Simulation summary

crystal & space group & case & theory & V/N [Å³/atom] & experiment \\
\hline
magnesium thioaluminate (MgAl$_{2}$S$_{4}$) & Imma & - & r2SCAN & 18.6 & MgAl2S4 (Pnma): volume 19.10 Å³/atom (diffraction) \\
Li$_{3}$Be$_{3}$As$_{2}$P & P4/nmm & - & r2SCAN & 13.9 & - \\
CuPdPt2O7 & P-1 & - & r2SCAN+U & 10.8 & - \\
B1 scandium monoselenide & - & NM calculation & r2SCAN & 20.4 & ScSe (Fm-3m): volume 20.09 Å³/atom (diffraction) \\
Zr$_{3}$Nb$_{2}$Ir$_{3}$ & P6$_{3}$/mcm & - & r2SCAN & 18.4 & - \\
lithium metatitanate (Li$_{2}$TiO$_{3}$) & C2/c & - & HSE06 & 8.6 & - \\
hexagonal close-packed rhenium & - & - & r2SCAN & 14.7 & volume 14.71 Å³/atom (diffraction) \\
Cr$_{2}$MoO$_{6}$ & P4$_{2}$/mnm & - & r2SCAN+U & 10.3 & - \\
La5YO6Te3 & Imm2 & - & r2SCAN+rVV10 & 21.6 & - \\
MgCoB4 & Pbam & - & r2SCAN & 8.4 & - \\
Li$_{3}$AuZnAlAs$_{3}$ & C222$_{1}$ & - & r2SCAN & 17.6 & - \\
SrZn$_{2}$N$_{2}$ & P$\bar{3}$m1 & - & HSE06 & 13.4 & - \\